crystal	symmetry	case	experimental value	theory	remark	result
Ba-La-Cd compound BaLa2Cd	P4mm	-	-	PBEsol	-	D(E) averaged from about 0.2 eV below to about 0.2 eV above EF 1.234 states/eV per atom; Hill shear modulus 14.43 GPa; Young's modulus E in the Hill approximation 36.06 GPa; stiffness matrix element C11 41.57 GPa; stiffness matrix element C12 9.49 GPa; stiffness matrix element C13 19.77 GPa
Nb4Pt	Fmmm	on the lattice of Nb4Ni	-	vdW-DF2	-	D(E) averaged from about 0.2 eV below to about 0.2 eV above EF 1.125 states/eV per atom
aluminum lanthanum nickel arsenide AlLaNi2As2	P-3m1	-	-	HSE06	-	D(E) averaged from about 0.2 eV below to about 0.2 eV above EF 0.072 states/eV per atom
Sc2Si	P-62m	-	-	optB86b-vdW	-	D(E) averaged from about 0.2 eV below to about 0.2 eV above EF 1.330 states/eV per atom
NbZrTa2Si2	I4mm	-	-	r2SCAN	-	D(E) averaged from about 0.2 eV below to about 0.2 eV above EF 0.325 states/eV per atom
nickel bismuth antimonide Ni6BiSb	Cmmm	-	-	PBEsol+SOC	-	D(E) averaged from about 0.2 eV below to about 0.2 eV above EF 0.834 states/eV per atom
AlBNP	Pmm2	-1.2% uniaxial strain along [001]	-	HISS	-	D(E) averaged from about 0.2 eV below to about 0.2 eV above EF 0.134 states/eV per atom
Mg-Rh-Ir compound Mg4Rh3Ir	R-3m	-	-	r2SCAN	-	D(E) averaged from about 0.2 eV below to about 0.2 eV above EF 0.592 states/eV per atom
platinum telluride PtTe	R-3m	uniaxially strained by -1.2% along [1-100]	-	HSE06+D3(BJ)	-	D(E) averaged from about 0.2 eV below to about 0.2 eV above EF 0.369 states/eV per atom; mean Fermi velocity ⟨vF⟩ 10.13 10⁵ m/s; strain energy 0.764 meV per atom; σ (uniaxial, tension positive) -1.041 GPa
NbSi	Cmcm	-	-	r2SCAN	-	D(E) averaged from about 0.2 eV below to about 0.2 eV above EF 0.508 states/eV per atom; mean Fermi velocity ⟨vF⟩ 5.484 10⁵ m/s; direction-averaged Drude plasma frequency 5.518 eV; orientation-averaged ρλ product 10.04 10⁻¹⁶ Ω m²
MoWSi2C4	P3m1	+2% [0001] uniaxial strain, lateral dimensions fixed	-	OFR2	-	D(E) averaged from about 0.2 eV below to about 0.2 eV above EF 0.428 states/eV per atom; strain energy 6.494 meV per atom; σ (uniaxial, tension positive) 9.400 GPa
palladium	-	(111) biaxial strain, ε = +0.75%	unstrained Pd (Fm-3m): plasma energy 6.5 eV (crystalline, Drude fit), plasma energy 6.5 eV (crystalline, Drude range up to 0.16 eV, damping 0.16 eV, optical), plasma energy 5.46 eV (Drude fit by eye to infrared optical constants)	rMS-RPBEl	-	D(E) averaged from about 0.2 eV below to about 0.2 eV above EF 2.129 states/eV per atom; mean Fermi velocity ⟨vF⟩ 3.008 10⁵ m/s; direction-averaged Drude plasma frequency 7.355 eV; basal-plane Drude plasma energy ħω_p 7.259 eV; c-axis unscreened plasma energy 7.543 eV; orientation-averaged ρλ product 4.351 10⁻¹⁶ Ω m²
Ti2S3Te	P3m1	-	-	r²SCAN-L	-	D(E) averaged from about 0.2 eV below to about 0.2 eV above EF 0.359 states/eV per atom
Y-Ni-Ga compound YNiGa2	R-3m	-	-	LDA	-	D(E) averaged from about 0.2 eV below to about 0.2 eV above EF 0.550 states/eV per atom; mean Fermi velocity ⟨vF⟩ 4.488 10⁵ m/s
WZrGe2Si2	C2/m	-	-	HSE06	-	D(E) averaged from about 0.2 eV below to about 0.2 eV above EF 0.240 states/eV per atom
Ti-W compound TiW4	R-3m	lattice fixed to that of TiTa4	-	r2SCAN	-	D(E) averaged from about 0.2 eV below to about 0.2 eV above EF 0.596 states/eV per atom
Mo2CuNi	Pmm2	-	-	r²SCAN+SOC	-	D(E) averaged from about 0.2 eV below to about 0.2 eV above EF 0.739 states/eV per atom; mean Fermi velocity ⟨vF⟩ 3.181 10⁵ m/s
Heusler AlCo2Nb	Fm-3m	(001) biaxial strain, ε = +1.6%	unstrained AlCo2Nb (Fm-3m): ordered moment 0.67 μB (for Co)	rSCAN	-	D(E) averaged from about 0.2 eV below to about 0.2 eV above EF 0.215 states/eV per atom; mean Fermi velocity ⟨vF⟩ 4.405 10⁵ m/s; spin polarization around the Fermi energy 99.96 %; maximum spin magnetic moment on a single atom 1.182 μ_B
Ta-Cu-Al compound TaCu2Al	P4/mmm	lattice fixed to that of TaCo2Al	-	MGGAC	doubtful	D(E) averaged from about 0.2 eV below to about 0.2 eV above EF 0.441 states/eV per atom
Ir-Rh-Cu compound Ir2Rh2Cu	Cm	-	-	AM05	-	D(E) averaged from about 0.2 eV below to about 0.2 eV above EF 1.003 states/eV per atom
Sr-Ca-Ag compound SrCaAg2	P4/mmm	-	-	r2SCAN	-	D(E) averaged from about 0.2 eV below to about 0.2 eV above EF 0.736 states/eV per atom; direction-averaged Drude plasma frequency 5.657 eV; basal-plane Drude plasma energy ħω_p 5.624 eV; c-axis unscreened plasma energy 5.721 eV; orientation-averaged ρλ product 11.25 10⁻¹⁶ Ω m²; product of resistivity and electron mean free path in the ab plane 11.19 10⁻¹⁶ Ω m²
La-Cu-In compound LaCu4In2	I4/mmm	lattice fixed to that of LaPd4In2	-	vdW-DF2	-	D(E) averaged from about 0.2 eV below to about 0.2 eV above EF 0.461 states/eV per atom
Ba-Zr-Cu compound BaZrCu	P4/nmm	-	-	HSE06	-	D(E) averaged from about 0.2 eV below to about 0.2 eV above EF 0.990 states/eV per atom
Sr-Cu compound SrCu2	Fd-3m	-	-	MS-PBEl	-	D(E) averaged from about 0.2 eV below to about 0.2 eV above EF 0.687 states/eV per atom
chromium tungsten nitride CrWN2	Pmm2	-	-	SCAN+rVV10	-	D(E) averaged from about 0.2 eV below to about 0.2 eV above EF 0.621 states/eV per atom; mean Fermi velocity ⟨vF⟩ 3.330 10⁵ m/s
Y-Mo-Al compound Y2MoAl3	R-3m	-	-	HSE06	-	D(E) averaged from about 0.2 eV below to about 0.2 eV above EF 0.572 states/eV per atom
tin carbide Sn9C	R3m	-	-	r2SCAN	-	D(E) averaged from about 0.2 eV below to about 0.2 eV above EF 0.196 states/eV per atom
Pb-Sn compound PbSn	Pmna	-	-	TM	-	D(E) averaged from about 0.2 eV below to about 0.2 eV above EF 0.196 states/eV per atom
HfSb2	P4/nmm	-	-	LDA	-	D(E) averaged from about 0.2 eV below to about 0.2 eV above EF 0.382 states/eV per atom
fluorite-type PtAl2	Fm-3m	-	-	r²SCAN+rVV10	-	D(E) averaged from about 0.2 eV below to about 0.2 eV above EF 0.377 states/eV per atom; mean Fermi velocity ⟨vF⟩ 10.38 10⁵ m/s
Ni-Cu-In compound NiCuIn	Amm2	-	-	HSE06	-	D(E) averaged from about 0.2 eV below to about 0.2 eV above EF 0.330 states/eV per atom; Hill shear modulus 43.52 GPa; Young's modulus E in the Hill approximation 114.1 GPa; Poisson's ratio νH in the Hill approximation 0.310; longitudinal sound velocity vl (polycrystalline) 4.434 km/s; transverse acoustic velocity vT in polycrystalline form 2.325 km/s
hafnium zirconium gallium nitride Hf5ZrGa2N2	Amm2	-	-	WC	-	D(E) averaged from about 0.2 eV below to about 0.2 eV above EF 0.508 states/eV per atom